{"formula": "α′-FeCo", "xc": "LAK", "largest spin moment on one atom [μB]": 3.109, "experimental value": "ordered moment = 3 μB (B2, for Fe, ordered alloy, approximate value, polarised neutron diffraction)"}
{"formula": "willemite-II Si3N4", "sg": "I-43d", "case": "O substituting for N, 6.25% O", "xc": "PBE+D3(BJ)", "remark": "doubtful", "net spin moment of the cell [μB]": 0.163, "largest spin moment on one atom [μB]": 0.053}
{"formula": "delta-MoN", "sg": "P63mc", "case": "neutral N vacancy (site 2 of 2), 32-atom cell", "xc": "DFT-PBEsol", "density of states within about 0.4 eV of the Fermi level [states/eV per atom]": 0.444}
{"formula": "orthorhombic Mg3CdH6F2", "sg": "Amm2", "xc": "SevenNet-0 (machine-learned potential)", "transverse speed of sound in a polycrystal [km/s]": 2.938, "elastic Debye temperature [K]": 430.7}
{"formula": "VIrO4", "sg": "Cmmm", "case": "(100) surface, 6.3 Å film", "xc": "RPBE", "remark": "doubtful: it includes the strain energy of another functional's geometry", "surface energy [J/m²]": 0.56}
{"formula": "rhombohedral Ni3C(10-10)", "sg": "R-3c", "case": "5.2 Å slab", "xc": "DFT-r2SCAN", "remark": "doubtful: it includes the strain energy of another functional's geometry", "surface energy [J/m²]": 2.33}
{"formula": "SnCuO2", "sg": "P4mm", "case": "sheet, 1 layer", "xc": "r²SCAN+D3(BJ)", "energy of formation [eV per atom]": -0.83}
{"formula": "trigonal ordered Sn0.5Ge0.5", "sg": "P3m1", "case": "Sn-site In (InSn) (site 2 of 3), sublattice concentration 1/12", "xc": "DFT-PBE", "density of states within about 0.4 eV of the Fermi level [states/eV per atom]": 0.153}
{"formula": "HfPbSi4N8", "sg": "R3m", "xc": "PET-MAD-S 1.6 (machine-learned potential)", "volume [Å³ per atom]": 10.5}
{"formula": "monoclinic HfO2", "case": "neutral Hf vacancy (VHf), 24-atom simulation cell", "xc": "DFT-PBEsol", "calculated widest gap near the Fermi level [eV]": 3.807, "calculated gap between filled and empty levels [eV]": 0.000, "experimental value": "undoped HfO2 (monoclinic, P21/c): band gap = 5.8 eV"}
{"formula": "hexagonal ordered Ta0.5Nb0.5P(11-20)", "sg": "P-6m2", "case": "6.6 Å slab", "xc": "DFT-r2SCAN", "calculated band gap [eV]": 0.00}
{"formula": "CdI2-type MgI2", "sg": "P-3m1", "case": "sheet, 1 layer", "xc": "r²SCAN+D3(BJ)", "remark": "doubtful: it includes the strain energy of another functional's geometry", "energy of formation [eV per atom]": -1.41}
{"formula": "rhombohedral Ti8C5", "sg": "R-3m", "case": "C-site B (BC) (site 2 of 3), sublattice concentration 1/10", "xc": "DFT-PBE", "density of states within about 0.4 eV of the Fermi level [states/eV per atom]": 0.546}
{"formula": "hexagonal SnO2", "sg": "P6_3mc", "case": "ultrathin sheet, number of layers: 3", "xc": "DFT (LDA)", "remark": "doubtful", "ionization potential [eV]": 8.79, "experimental value": "SnO2 (P42/mnm): ionisation energy = 8.6 eV"}
{"formula": "monoclinic KH2N", "sg": "P21/m", "xc": "DFT-PBEsol", "remark": "doubtful", "hole mass (harmonic mean over directions) [m_e]": 1.325}
{"formula": "monoclinic In3GaGeTe5", "sg": "C2", "xc": "DFT-PBEsol", "density of states within about 0.4 eV of the Fermi level [states/eV per atom]": 0.396}
{"formula": "half-Heusler NiMnSb", "sg": "F-43m", "case": "(110) surface, 10.4 Å film", "xc": "DFT-PBE", "surface energy [J/m²]": 1.19}
{"formula": "MnP-type PdGe", "xc": "DFT-r2SCAN", "lattice constant a [Å]": 5.797, "lattice constant b [Å]": 3.546, "lattice constant c [Å]": 6.284, "density [g/cm³]": 9.207, "mean distance to the nearest neighbour [Å]": 2.496, "shortest distance between two atoms [Å]": 2.496, "experimental value": "a = 5.782, b = 3.481, c = 6.259 Å (on the paper's own axes)"}
{"formula": "tetragonal SrCu2Sb2", "sg": "P4/nmm", "case": "neutral Sr self-interstitial (Sr_i), 30-atom host supercell, chemical potentials taken from the elemental phases", "xc": "DFT-PBE", "remark": "doubtful: it includes the strain energy of another functional's geometry", "defect formation energy [eV]": 3.84}
{"formula": "hexagonal Hg(11-20)", "sg": "P6_3/mmc", "case": "11.4 Å slab", "xc": "r²SCAN+D3(BJ)-ATM", "work function [eV]": 4.66, "experimental value": "Hg (solid, R-3m): work function = 4.49 eV"}
{"formula": "orthorhombic SnGeCSi5", "sg": "Amm2", "xc": "DFT-r2SCAN", "remark": "doubtful: it includes the strain energy of another functional's geometry", "energy of mixing from SnGe2Si5 and SnC2Si5 in the Amm2 structure [meV/atom]": 211.9}
{"formula": "rhombohedral MgSnBi2", "sg": "R3m", "case": "neutral interstitial Cu atom (Cu_i), 28-atom host supercell, chemical potentials taken from the elemental phases", "xc": "DFT-PBE", "defect formation energy [eV]": 0.35}
{"formula": "trigonal GaAlPSb", "sg": "P3m1", "xc": "revPBE", "remark": "doubtful: it includes the strain energy of another functional's geometry", "energy of formation [eV per atom]": -0.24}
{"formula": "wurtzite AlAs", "xc": "PET-OMat-S+D3(BJ) (machine-learned potential)", "energy of formation [eV per atom]": -0.41, "experimental value": "AlAs (F-43m): formation enthalpy = -116.32 kJ/mol (298.15 K)"}